With HSE, we obtain for Pd$_2$Ga$_3$ in P$\bar{3}$m1 a volume of 16 Å^3/atom. Calculations on MoNi$_3$Zn$_2$ in P4/mmm with HSE yield a K$_0$ of 182 GPa. With r²SCAN, we obtain for Nb2Fe3Co in R-3m (remark: doubtful) a K$_0$ of 176 GPa. Calculations on B6AsP3Sb2 in P1 with PET-MAD-S 1.6+D3(BJ) (machine-learned potential) yield a volume of 14 Å^3/atom. Calculations on TiTe in Pnma with GGA-PBEsol (remark: without LO-TO splitting) yield an ω$_{max}$(Γ) of 259 1/cm. With r²SCAN+rVV10, we obtain for MnPt$_3$Ga$_2$ in P$\bar{3}$m1 (remark: not the ground state) a net spin moment of 0.7 μ_B/atom. Calculations on Pt$_5$AgSi in P4/mmm with HISS yield an electronic DOS in a window of about ±0.2 eV centered on the Fermi energy of 0.564 states/eV per atom. With HSE, we obtain for BiGaO$_3$ in Pmc2$_1$ a volume of 13 Å^3/atom. Calculations on Mn2FePb in P4/mmm with PBEsol+SOC yield a net spin moment of 2.0 μ_B/atom. Calculations on W$_5$Pt in Cmmm with GGA-PBEsol yield an elastic Debye temperature θ$_D$ of 279.2 K. With DFT-LDA, we obtain for CsClF6 in R-3 a ΔE$_f$ of -1.6 eV atom⁻¹. With r²SCAN, we obtain for As$_2$ZrO$_5$ in Cmc2$_1$ a density of 4.419 g/cm3, an average distance from each atom to its closest neighbor of 1.833 Å, a lattice parameter along the a axis of 18.89 Å, a cell length b of 4.843 Å, a lattice constant c of 5.277 Å and a mean bond length between the As site and its 6 nearest neighbours of 2.474 Å. Calculations on Tl$_3$In$_2$I$_5$ in C2/m with r²SCAN+SOC (remark: doubtful: it includes the strain energy of another functional's geometry) yield a ΔE$_f$ of -0.7 eV atom⁻¹. Calculations on ScY$_3$Ag$_2$ in P4/mmm with AM05 yield an electronic DOS in a window of about ±0.2 eV centered on the Fermi energy of 1.026 states/eV per atom. Calculations on CsZnTlF4 in I4mm with GGA-PBEsol yield a volume of 18 Å^3/atom. With PBEsol+D3(BJ), we obtain for In$_4$CN$_2$O in I$\bar{4}$2m (remark: doubtful: it includes the strain energy of another functional's geometry) a ΔE$_f$ of -0.1 eV atom⁻¹. Calculations on ZrHfS3Se in P3m1 with HSE (remark: doubtful: it includes the strain energy of another functional's geometry) yield a ΔE$_f$ of -1.7 eV atom⁻¹. With SevenNet-l3i5 (machine-learned potential), we obtain for Pt$_2$Cu$_3$ in R$\bar{3}$m ((0001) in-plane biaxial strain of +2.4%) (remark: without LO-TO splitting) an ω$_{max}$(Γ) of 251 1/cm. Calculations on Sn2S3Se in P-1 with SevenNet-l3i5+D3(BJ) (machine-learned potential) yield a ΔE$_f$ of -0.5 eV atom⁻¹. With r²SCAN, we obtain for Lu6In3PN2 in C2/m a ΔE$_f$ of -1.2 eV atom⁻¹. Calculations on trigonal silver dicyanamide (AgC$_2$N$_3$) with TM yield a volume of 13 Å^3/atom. Experiment gives AgC2N3 (Pnma) a volume of 14.53 Å³/atom (diffraction). Calculations on ordered In$_{0.5}$Al$_{0.5}$Bi in Pmmn with GGA-PBEsol (remark: without LO-TO splitting) yield an ω$_{max}$(Γ) of 206 1/cm. With RS-DDH, we obtain for Tl$_3$NbO$_4$ in Imm2 (at 2 GPa) a computed energy gap of 3.4 eV. Calculations on SrMgAg$_2$Si$_2$ in P$\bar{3}$m1 with HSEsol yield a volume of 20 Å^3/atom.